Computed values

1. hexagonal close-packed magnesium metal: RPBE+D3 electronic DOS in a window of about ±0.2 eV centered on the Fermi energy 0.435 states/eV per atom
2. MoMn (Cmmm), -1% uniaxial strain along [100]: GGA-PBEsol d_max from Mn to its first coordination shell 3.039 Å, mean lateral strain ε_lat 0.369 %
3. trigonal HfTaSe4 (No. 164): rev-vdW-DF2 a-axis length 3.606 Å, lattice constant c 12.37 Å, mass density 8.051 g/cc, mean NN distance 2.639 Å, minimum distance from Ta to its nearest neighbors 2.628 Å, d_max from Ta to its first coordination shell 2.628 Å
4. zinc-blende GaP (F-43m): GGA-PBE (remark: without LO-TO splitting) maximum zone-center phonon frequency (no LO-TO splitting) 353 cm^-1 [observed: highest zone-centre phonon = 367.3 cm⁻¹ (zinc blende, 300 K, Raman scattering)]
5. rhombohedral TiTa (No. 166): GGA-PBE (remark: doubtful: it includes the strain energy of another functional's geometry) energy relative to the P3m1 phase -11.08 meV per atom
6. C14 ZrMn2 (No. 194): WC (remark: doubtful) largest atomic spin magnetic moment 0.795 μ_B
7. orthorhombic TiWO5 (No. 38), under uniaxial strain of +1.5% in the [001] direction: r²SCAN electronic DOS in a window of about ±0.2 eV centered on the Fermi energy 0.051 states/eV per atom, energy difference ΔE with respect to the unstrained lattice 1.928 meV per atom, uniaxial stress σ (positive in tension) 3.072 GPa
8. CaNi3Mn4O12 (Im-3): PBE+U magnetic moment per atom 0.3 Bohr magnetons per atom
9. tetragonal ordered AlAs0.5Sb0.5 (No. 115), ordered, space group P-4m2: LAK calculated energy gap 1.4 eV
10. α-Ti (P63/mmc), -1% biaxial strain in the (0001) plane: GGA-PBEsol (remark: without LO-TO splitting) maximum zone-center phonon frequency (no LO-TO splitting) 194 cm^-1
11. trigonal ordered In0.25Ga0.75Se0.5S0.5 (No. 156), (0001) in-plane biaxial strain of -2.25%: PBE+D4 calculated minimum direct band gap 1.427 eV
12. rhombohedral TaMnMoP3 (No. 146), in the unit cell of TaWMoP3: r²SCAN magnetic moment per atom 0.5 Bohr magnetons per atom
13. tetragonal Pb2TiSnO6 (No. 123): GGA-PBEsol a-axis length 4.010 Å, lattice constant c 7.967 Å, mass density 8.774 g/cc, mean NN distance 2.131 Å, minimum distance from Ti to its nearest neighbors 1.916 Å, d_max from Ti to its first coordination shell 2.005 Å
14. tetragonal AlCu (No. 123), (001) in-plane biaxial strain of +0.75%: vdW-DF-cx (remark: without LO-TO splitting) maximum zone-center phonon frequency (no LO-TO splitting) 279 cm^-1
15. monoclinic ordered Hf0.75Zr0.25S1.5Se0.5 (No. 6), (001) in-plane biaxial strain of +3%: PBE+D3(BJ) electron effective mass m* 0.60 m_e
16. tetragonal Ti4Co5Ni (No. 123): EAM (force field) (remark: doubtful: it relaxed to a cell whose proportions differ from the given one's by over 8%) average volume per atom 14 Å3/atom